BaCoInO₄ [I4/mcm, No. 140] | r2SCAN+U (remark: the magnetic order is undecided) | maximum on-site magnetic moment: 1.71 μ_B | spontaneous magnetization: 0.00 T | lowest energy among non-FM spin configurations, referenced to FM: 0.0 meV per magnetic atom
Na₃PbTi₂(CN₂)₆ [R3, No. 146] | r²SCAN (remark: the magnetic order is undecided) | maximum on-site magnetic moment: 0.47 μ_B | spontaneous magnetization: 0.04 T | Fermi-level spin polarization magnitude: 100 % | lowest energy among non-FM spin configurations, referenced to FM: 6 meV per magnetic atom
Th₂FeC₂ [I4/mmm, No. 139] | r²SCAN | maximum on-site magnetic moment: 2.31 μ_B | spontaneous magnetization: 0.00 T | Fermi-level spin polarization magnitude: 0.00 % | lowest energy among non-FM spin configurations, referenced to FM: -22 meV per magnetic atom
VO(OH) [Pna2₁, No. 33] | r²SCAN | maximum on-site magnetic moment: 1.54 μ_B | Fermi-level spin polarization magnitude: 100 %
FeGaAlRhO₆ [R3, No. 146] | r2SCAN+U | maximum on-site magnetic moment: 3.93 μ_B | spontaneous magnetization: 0.60 T | lowest energy among non-FM spin configurations, referenced to FM: 1 meV per magnetic atom
V₅Cr₂B₁₂ [Immm, No. 71] | r²SCAN | maximum on-site magnetic moment: 1.21 μ_B | spontaneous magnetization: 0.00 T | Fermi-level spin polarization magnitude: 0.00 % | lowest energy among non-FM spin configurations, referenced to FM: -60 meV per magnetic atom
MnO [R-3m] | r2SCAN+U | maximum on-site magnetic moment: 4.24 μ_B | spontaneous magnetization: 0.00 T | lowest energy among non-FM spin configurations, referenced to FM: -89 meV per magnetic atom [experimental value: MnO (rocksalt with rhombohedral distortion below the Neel temperature, Fm-3m): ordered moment 4.892 μB (for Mn)]
K₃Mn₅Al₂TiO₁₆ [P1̄, No. 2] | r2SCAN+rVV10 (remark: the magnetic order is undecided) | maximum on-site magnetic moment: 3.12 μ_B | spontaneous magnetization: 0.29 T | lowest energy among non-FM spin configurations, referenced to FM: -24 meV per magnetic atom
Ti₆VTc₃O₂₀ [I4₁md, No. 109] | r2SCAN+U | maximum on-site magnetic moment: 1.61 μ_B | spontaneous magnetization: 0.15 T | lowest energy among non-FM spin configurations, referenced to FM: -50 meV per magnetic atom
Ti₃TaFe₄Sb₄ [P4̄3m, No. 215] | r²SCAN | maximum on-site magnetic moment: 1.68 μ_B | spontaneous magnetization: 0.16 T | Fermi-level spin polarization magnitude: 100 %
CuSc2O3(TeO3) [Pca21] | r2SCAN+rVV10 (remark: the magnetic order is undecided) | maximum on-site magnetic moment: 0.65 μ_B | spontaneous magnetization: 0.10 T | lowest energy among non-FM spin configurations, referenced to FM: 0.0 meV per magnetic atom
NiTi₂V₂N₃ [P2₁/m, No. 11] | r²SCAN | maximum on-site magnetic moment: 1.31 μ_B | spontaneous magnetization: 0.00 T | Fermi-level spin polarization magnitude: 0.00 %
NiTiMoO₆ [Pbcn, No. 60] | r2SCAN+U (remark: the magnetic order is undecided) | maximum on-site magnetic moment: 1.67 μ_B | spontaneous magnetization: 0.00 T | lowest energy among non-FM spin configurations, referenced to FM: 0.0 meV per magnetic atom
Li₂V₃O₅ [P4₁, No. 76] | r2SCAN+U | maximum on-site magnetic moment: 1.97 μ_B | spontaneous magnetization: 0.00 T | lowest energy among non-FM spin configurations, referenced to FM: -179 meV per magnetic atom
CdMn₃O₄ [P4̄3m, No. 215] | r2SCAN+U | maximum on-site magnetic moment: 4.04 μ_B | spontaneous magnetization: 0.00 T | lowest energy among non-FM spin configurations, referenced to FM: -100 meV per magnetic atom
WMoO₅ [Pc, No. 7] | r2SCAN+rVV10 (remark: the magnetic order is undecided) | maximum on-site magnetic moment: 0.23 μ_B | spontaneous magnetization: 0.01 T | Fermi-level spin polarization magnitude: 17 % | lowest energy among non-FM spin configurations, referenced to FM: -3 meV per magnetic atom
VNiSb [P6₃/mmc, No. 194] | r²SCAN | maximum on-site magnetic moment: 2.14 μ_B | spontaneous magnetization: 0.00 T | Fermi-level spin polarization magnitude: 0.00 % | lowest energy among non-FM spin configurations, referenced to FM: -161 meV per magnetic atom
Ta₂Fe₃Co [P6₃/mmc, No. 194] | r²SCAN | maximum on-site magnetic moment: 2.48 μ_B | spontaneous magnetization: 1.19 T | Fermi-level spin polarization magnitude: 3 % | lowest energy among non-FM spin configurations, referenced to FM: 9 meV per magnetic atom
Mg4Hf3VN8 [R-3m] | r²SCAN (remark: the magnetic order is undecided) | maximum on-site magnetic moment: 0.86 μ_B | spontaneous magnetization: 0.07 T | Fermi-level spin polarization magnitude: 100 % | lowest energy among non-FM spin configurations, referenced to FM: 3 meV per magnetic atom
V₂WO₇ [P2₁/c, No. 14] | r2SCAN+U+rVV10 | maximum on-site magnetic moment: 0.78 μ_B | spontaneous magnetization: 0.00 T | lowest energy among non-FM spin configurations, referenced to FM: -1 meV per magnetic atom
Mg₂CrBi [P2/m, No. 10] | r2SCAN+rVV10 | maximum on-site magnetic moment: 3.17 μ_B | spontaneous magnetization: 0.12 T | Fermi-level spin polarization magnitude: 59 %
YMn₃O₅ [P3m1, No. 156] | r²SCAN (remark: the magnetic order is undecided) | maximum on-site magnetic moment: 3.91 μ_B | spontaneous magnetization: 0.00 T
TaCoSi₂ [Pnma, No. 62] | r²SCAN | maximum on-site magnetic moment: 0.55 μ_B | spontaneous magnetization: 0.10 T | Fermi-level spin polarization magnitude: 17 % | lowest energy among non-FM spin configurations, referenced to FM: 5 meV per magnetic atom
BaNi₉ [P3̄, No. 147] | r²SCAN (remark: the magnetic order is undecided) | maximum on-site magnetic moment: 0.82 μ_B | spontaneous magnetization: 0.49 T | Fermi-level spin polarization magnitude: 71 % | lowest energy among non-FM spin configurations, referenced to FM: 0.0 meV per magnetic atom